1. AgMg2GaSe4 (space group I-42m): r2SCAN a-axis lattice thermal conductivity at room temperature (r2SCAN, phonon BTE) 2.55 W m-1 K-1, lattice thermal conductivity along the b axis at room temperature (BTE, r2SCAN) 2.55 W m-1 K-1, r2SCAN BTE lattice thermal conductivity along c at room temperature 2.44 W m-1 K-1, thermal-conductivity-weighted median phonon mean free path at room temperature from r2SCAN BTE calculations 67.4 nm, r2SCAN-BTE orientationally averaged lattice thermal conductivity at room temperature in the isotopically pure limit 2.56 W m-1 K-1, Γ_4ph/Γ_total of heat-carrying phonons at room temperature (r2SCAN, BTE) 24.3 %
2. γ-Sr2GeSe4: DD-RSH-CAM with spin-orbit coupling computed VBM–CBM gap 3.17 eV [lab value: band gap 2.0 eV (optical)]
3. SmNbB4 (space group Cmmm): r2SCAN mass density 6.97 g cm⁻³, energy relative to competing phases 96 meV/atom, DOS at the Fermi level 0.15 per eV per atom
4. AgCdGaTe3 (space group I-42d): r²SCAN+rVV10 volume 31.6 Å^3/atom
5. spinel sodium wolframate: DD-r²SCANH with spin-orbit coupling computed VBM–CBM gap 8.88 eV
6. NaBi5Ta4O18 (space group Cm): r2SCAN bulk modulus 76 GPa
7. Hf3GeO8 (space group I-42m): r2SCAN high-frequency dielectric constant ε_∞ (r2SCAN) 4.52
8. YNiSi2 (space group Cmcm): r2SCAN bulk modulus 131 GPa
9. BaCr2O4 (space group Pmmn): r²SCAN+U largest atom-resolved magnetic moment 2.42 μ_B, magnetization 0.00 T, FM stabilisation energy against the most favourable competing order -21 meV per magnetic atom
10. Ca3Gd2Bi3 (space group P63/mcm): r2SCAN largest atom-resolved magnetic moment 7.61 μ_B, magnetization 0.78 T, unsigned degree of spin polarisation at E_F 72 %, FM stabilisation energy against the most favourable competing order 20 meV per magnetic atom
11. purple bronze TlMo6O17: r2SCAN transport spin polarisation P_t (negative for minority spin) 0.00 %, lowest plasma frequency ω_p along any direction 0.03 eV, ω_p (maximum over directions) 2.91 eV, bulk resistivity times mean free path, ρ_0λ 50.6 10⁻¹⁶ Ω m², (ρλ)_min (best transport axis) 33.8 10⁻¹⁶ Ω m², root-mean-square Fermi speed ⟨v_F²⟩^(1/2) 5.78 10⁵ m/s
12. HgTi(AsO4)2 (space group C2/m): r2SCAN volume 14.4 Å^3/atom
13. V3Mo3Si2 (space group R32), (10-11) slab: r2SCAN E_vac − E_F 4.10 eV
14. CuIn5Se8 (space group P-42m): r2SCAN computed VBM–CBM gap 0.48 eV [lab value: CuIn5Se8 (P-42m): band gap 1.32 eV (film)]
15. Zn4O3Se (space group I-42m): an optimally tuned hybrid (PBE-based) tuned short-range exact-exchange admixture 36.6 %, spread of the Wannier function used for tuning 2.12 Å²
16. Y4NiMnCr2O12 (space group P-1): r2SCAN largest atom-resolved magnetic moment 2.60 μ_B, magnetization 0.27 T, FM stabilisation energy against the most favourable competing order -16 meV per magnetic atom
17. Fe3Co4Ga (space group P4/mmm): r2SCAN volume 11.5 Å^3/atom
18. CuBe2GaTe4 (space group I-42m), temperature: 300: PBEsol c-axis lattice thermal conductivity at room temperature (BTE, PBEsol) 18.87 W m-1 K-1
19. SrP (space group P-62m): r²SCAN's bands fitted to HSE06's (with spin-orbit coupling) SOC-included HSE06 gap of the input bands 1.11 eV
20. chalcopyrite zinc tin diphosphide: r²SCAN+rVV10 lattice contribution to the thermal conductivity at room temperature, maximized over direction (Boltzmann equation, r2SCAN functional) 41.02 W m-1 K-1, isotope effect P = κ_pure/κ_nat − 1 on the lattice thermal conductivity at room temperature in vdW-corrected r2SCAN 15.1 %
21. SrFe(PO4)F2 (space group P21/c): r²SCAN+U mean free path at which the normalized cumulative κ_ph reaches 0.5 at room temperature in r²SCAN+U BTE calculations 1.6 nm, four-phonon contribution to the total scattering rate of heat-carrying phonons at room temperature (BTE, r2SCAN+U) 20.5 %
22. Zr3O2 (space group R-3c): r2SCAN r2SCAN square-wire resistivity ρ (w = 8 nm, T = 300 K, any SOC correction included) 104.6 μΩ-cm, Drude relaxation time at room temperature (r2SCAN, with any spin-orbit correction) 27.6 fs, r2SCAN Ziman electron-phonon resistivity at 77 K, SOC-corrected where applicable 8.61 μΩ-cm, ω_p (r2SCAN + SOC correction, if any) 1.61 eV, temperature coefficient of resistivity (TCR) due to electron-phonon scattering at room temperature 0.390 % per K, r2SCAN electrical resistivity anisotropy ratio (max/min, including any SOC correction) 1.38
23. SrGd2O4 (space group Pnma): r2SCAN modulus of rigidity (G) 61 GPa, Young's modulus E 153 GPa
24. Dy2Hg3 (space group R-3m), (01-18) slab: r2SCAN E_vac − E_F 3.74 eV